1. Hf2CN4 (space group P-3m1), +3% biaxial strain in the (0001) plane: HSE06 hybrid DFT theoretical band gap 3.45 eV
2. HfZrO4 (space group P-4m2), +1.2% biaxial strain in the (001) plane: GW (G0W0 from PBE) theoretical band gap 5.61 eV
3. Sc6AsP2Sb3 (space group C2/m): HSE06 hybrid DFT theoretical band gap 0.00 eV
4. NaAc2RuSe6 (space group Fm-3m): r2SCAN meta-GGA (remark: not the ground state) theoretical band gap 0.00 eV
5. Ag3P11 (space group Cm): DFT (PBEsol) theoretical band gap 0.66 eV
6. Bi3Se4 (space group R-3m), at 1 GPa: DFT-LDA theoretical band gap 0.00 eV
7. Mg6BiSbN (space group F-43m): r2SCAN meta-GGA theoretical band gap 0.00 eV
8. HgZn2SeTe2 (space group P3m1), on the lattice of PbZn2SeTe2: LC-ωPBE theoretical band gap 4.14 eV
9. Mg8Ag6AlGa (space group I4/mmm): HSE06 hybrid DFT theoretical band gap 0.00 eV
10. Y4AuZn (space group P4/mmm): SCAN theoretical band gap 0.00 eV
11. Y2SiCrO8 (space group I-4), at 4 GPa: HSE06 hybrid DFT theoretical band gap 2.02 eV
12. LaYO3 (space group P-6m2), +0.8% biaxial strain in the (0001) plane: MS2 theoretical band gap 2.02 eV
13. AuGa2 (space group Pbca), on the lattice of AuSn2: DFT (PBEsol) theoretical band gap 0.00 eV [measured: unstrained AuGa2 (CaF2 type, Fm-3m): band gap 0 eV (a metal, no gap)]
14. rutile NbO2: HISS theoretical band gap 0.00 eV [measured: NbO2 (I41/a): band gap 0.88 eV]
15. NbMnGa (space group I4mm): HSE06 hybrid DFT theoretical band gap 0.00 eV
16. LaLu5IrS2 (space group Amm2): HSE06 hybrid DFT theoretical band gap 0.00 eV
17. Ba4BiI5 (space group Immm): TPSS theoretical band gap 1.36 eV
18. MnNi2 (space group C2/m), +2.25% uniaxial strain along [010], other dimensions held: r2SCAN meta-GGA theoretical band gap 0.00 eV
19. La2RhPt3Sn4 (space group P-4m2), at 6 GPa: r2SCAN meta-GGA theoretical band gap 0.00 eV
20. Ba2SOCl2 (space group C2), on the lattice of Ca2SOCl2: r2SCAN+D3(BJ) theoretical band gap 2.31 eV
21. Bi2SO5 (space group Cm), at 5 GPa: DFT (PBEsol) (remark: doubtful: it relaxed to a cell whose proportions differ from the given one's by over 8%) theoretical band gap 1.81 eV
22. NiSe2 (space group R-3m): PBEsol+DMFT theoretical band gap 0.00 eV
23. Au4InSb3 (space group Cmmm), -1.5% biaxial strain in the (010) plane: DFT-LDA theoretical band gap 0.00 eV
24. Sc3GaAl2N6 (space group Cm), +0.8% uniaxial strain along [001]: r2SCAN meta-GGA theoretical band gap 2.72 eV
25. BaBi2S4 (space group Cmcm), on the lattice of SrBi2S4: HSE06 hybrid DFT theoretical band gap 1.49 eV
26. SiH4 (space group I-43m): revPBE0 theoretical band gap 9.14 eV
27. thortveitite-type Sc2Si2O7, at 10 GPa: LC-ωPBE theoretical band gap 12.42 eV
28. Hg2Cd3Te5 (space group R3m): r2SCAN meta-GGA theoretical band gap 0.28 eV
29. AuAl8 (space group I4/mmm), -1.5% biaxial strain in the (100) plane: r2SCAN meta-GGA theoretical band gap 0.00 eV
30. Ti2Co (space group I4/mmm): DFT-LDA theoretical band gap 0.00 eV [measured: Ti2Co (Fd-3m): band gap 0 eV (a metal, no gap)]
31. BiSbSe4 (space group C2/m): HSE12s theoretical band gap 0.00 eV
32. Cd3Hg3SSe5 (space group P3m1): M06-SX theoretical band gap 0.73 eV